DFT results

Formula  Space group  System  Method  Remark  Result  lab value
rock-salt ScP  Fm-3m  at 12 GPa  DFT-PBEsol  -  average DOS within approximately ±0.2 eV of the Fermi level 0.134 states/eV per atom  -
monoclinic GaAlP2  Cm, no. 8  +3% biaxial strain parallel to (010)  MACE-MPA-0 (machine-learned potential)  -  energy difference ΔE with respect to the unstrained lattice 19.93 meV atom⁻¹; mean in-plane stress σ∥ (positive = tensile) 5.026 GPa  -
SnSi5  P3m1  -  revTPSS  -  E_f 0.11 eV per atom  -
monoclinic Cs2Sn4Cl5Br5  Cm, no. 8  uniaxial [100] strain of +2.4%  DFT-PBE  -  unit-cell parameter a 12.36 Å; b-axis length 15.69 Å; unit-cell edge length c 8.599 Å; mass per unit volume 3.740 g/cc; mean distance to the closest neighbouring atom 2.816 Å; shortest Cs nearest-neighbour distance 3.700 Å  -
rhombohedral CoNi3Sn4  R3, no. 146  -  DFT (LDA)  -  average DOS within approximately ±0.2 eV of the Fermi level 0.632 states/eV per atom  -
Zr4Sn2CN  P-3m1  -  PET-OMat-S (machine-learned potential)  without LO-TO splitting  highest phonon wavenumber at q = 0 (without LO–TO splitting) 561 cm-1  -
monoclinic Pt3IrGe2Si2  Pm, no. 6  -  PET-OMat-S (machine-learned potential)  -  B0 168 GPa  -
orthorhombic LaLuAl2O6  Imm2, no. 44  -  DFT-PBE  -  lowest zone-center optical phonon frequency (negative if imaginary) -56.20 cm-1; one-third of the trace of the high-frequency dielectric tensor 4.410; n_avg (long-wavelength limit, mean over directions) 2.100  -
rhombohedral SrAl2HfO6  R32, no. 155  -  DFT (LDA)  -  computed lowest direct band-gap energy E_dir 3.528 eV  -
tetragonal AuTlTe2  I-4m2, no. 119  -2.25% biaxial strain parallel to (001)  revPBE  -  computed energy gap 0.00 eV  -
monoclinic TiCl4  P2/c, no. 13  -  PBE+D3(BJ)  -  atomic volume 24.8 Å^3/atom  TiCl4 (P21/c): volume 29.62 Å³/atom (150 K, diffraction)
monoclinic VSnS4  P2/m, no. 10  -3% biaxial strain parallel to (100)  PBE+D3(BJ)  -  unit-cell parameter a 5.598 Å; b-axis length 3.343 Å; unit-cell edge length c 6.079 Å; mass per unit volume 4.349 g/cc; mean distance to the closest neighbouring atom 2.397 Å; shortest V nearest-neighbour distance 2.365 Å  -
hexagonal SnC  P63mc, no. 186  +3% (0001) biaxial strain, out-of-plane dimension fixed  DFT (LDA)  -  computed lowest direct band-gap energy E_dir 0.675 eV  -
orthorhombic CuSn4  Ccce, no. 68  +3% (010) biaxial strain, out-of-plane dimension fixed  DFT-PBE  -  mean distance to the closest neighbouring atom 2.856 Å; shortest Sn nearest-neighbour distance 2.856 Å; maximum distance from Sn to its first-shell neighbors 3.445 Å  -
orthorhombic Sr2PdO3  Immm, no. 71  +3.6% (001) biaxial strain, out-of-plane dimension fixed  DFT (r2SCAN)  -  energy difference ΔE with respect to the unstrained lattice 28.10 meV atom⁻¹; mean in-plane stress σ∥ (positive = tensile) 7.726 GPa  -
rhombohedral Hf3Ti2N5  R-3m, no. 166  -  optB88-vdW  -  average DOS within approximately ±0.2 eV of the Fermi level 0.406 states/eV per atom  -
orthorhombic Ag6InSn  Pmm2, no. 25  -  DFT (LDA)  -  atomic volume 18.0 Å^3/atom  -
orthorhombic SiGe  Ama2, no. 40  uniaxial [010] strain of +2%  MACE-MPA-0 (machine-learned potential)  -  energy difference ΔE with respect to the unstrained lattice 2.283 meV atom⁻¹; axial stress under uniaxial loading (tensile positive) 1.712 GPa  -
WCr2B3  Cmcm  -  DFT (r2SCAN)  doubtful: it includes the strain energy of another functional's geometry  E_f -0.37 eV per atom  -
tetragonal Na4RuO4  I4/m, no. 87  -  MACE-MPA-0 (machine-learned potential)  -  lowest zone-center optical phonon frequency (negative if imaginary) 138.7 cm-1  -
cubic CoNiCuIn  F-43m, no. 216  -  MACE-MPA-0 (machine-learned potential)  -  atomic volume 13.5 Å^3/atom  -
trigonal CdZn3S4  P3m1, no. 156  uniaxial [1-100] strain of +1.2%  DFT (r2SCAN)  -  atomic volume 21.0 Å^3/atom  -
GeSnSTe  P4/mmm  at 3 GPa  r2SCAN+SOC  -  atomic volume 24.6 Å^3/atom  -
monoclinic ZrTi3Si4  Pm, no. 6  +3.6% biaxial strain parallel to (001)  DFT-PBEsol  -  average DOS within approximately ±0.2 eV of the Fermi level 0.329 states/eV per atom; energy difference ΔE with respect to the unstrained lattice 32.65 meV atom⁻¹; mean in-plane stress σ∥ (positive = tensile) 9.222 GPa  -
AuCuIn8  C222  -  DFT-PBE  doubtful: the k-mesh, or the interpolation on it, may be too coarse  average DOS within approximately ±0.2 eV of the Fermi level 0.386 states/eV per atom  -
cubic GaSn2  Fm-3m, no. 225  lattice parameters set to AgSn2 values  DFT (LDA)  -  C11 78.59 GPa; C12 65.07 GPa; C44 -9.42 GPa  -
cubic perovskite YAlO3  -  -  DFT-PBE  -  computed lowest direct band-gap energy E_dir 3.445 eV  -
GaAl2Sb3  Imm2  -  MACE-MPA-0 (machine-learned potential)  -  atomic volume 29.9 Å^3/atom  -
rhombohedral As2Te2S  R3m, no. 160  -  SevenNet-l3i5+D3(BJ) (machine-learned potential)  -  lowest zone-center optical phonon frequency (negative if imaginary) -75.91 cm-1  -
W2MoO9  Cmmm  +1.5% uniaxial strain along [010], other dimensions held  DFT-PBE  doubtful: the gap is so narrow that the bands may be inverted  directional harmonic mean hole mass ⟨1/mh*⟩⁻¹ 1.918 mₑ  -
Fe2PtPd  P4/mmm  -3% biaxial strain in the (100) plane  DFT-PBEsol  -  atomic volume 12.9 Å^3/atom  -
orthorhombic SnGeO4  Cmmm, no. 65  +0.5% biaxial strain parallel to (001)  rigid-ion Morse (force field)  without LO-TO splitting  highest phonon wavenumber at q = 0 (without LO–TO splitting) 906 cm-1  -